crystal, space group, case, theory, result, expt.
Ba2SrO3, Immm, -, r2SCAN+D4, E_form -2.90 eV per atom, -
PtNiCu₆, P4/mmm, -, MACE-MPA-0 (machine-learned potential), average volume per atom 12.4 Å³ per atom, -
defect chalcopyrite ZnIn₂Te₄, -, -, PBEsol, frequency of the lowest Γ-point optical mode (negative values denote imaginary frequencies) 49.34 cm-1; average lattice thermal conductivity at 300 K 2.530 W/mK; 300 K lattice thermal conductivity (LTC) transverse to the c axis 2.487 W/mK; c-axis κ_lat at 300 K 2.617 W/mK; lattice thermal conductivity (κ_xx + κ_yy + κ_zz)/3 at 300 K with one isotope per element 2.560 W/mK, thermal conductivity = 2.1 W/(m K) (300 K)
Sn3S2Se4, P-3m1, -, rVV10, theoretical E_g (direct) 0.511 eV, -
ordered AlAs₀.₄P₀.₆, R3m, -, B1WC, theoretical electronic band gap 2.07 eV, -
Hf₃ZnN, Pm3̄m, -, revTPSS, average volume per atom 16.4 Å³ per atom, -
Sc₃PtZn₃Si₂, P6̄2m, -, HSE06, theoretical electronic band gap 0.00 eV, -
Au₃Pd, P6₃/mmc, at the lattice parameters of Au₃Cu, vdW-DF-cx, theoretical electronic band gap 0.00 eV, -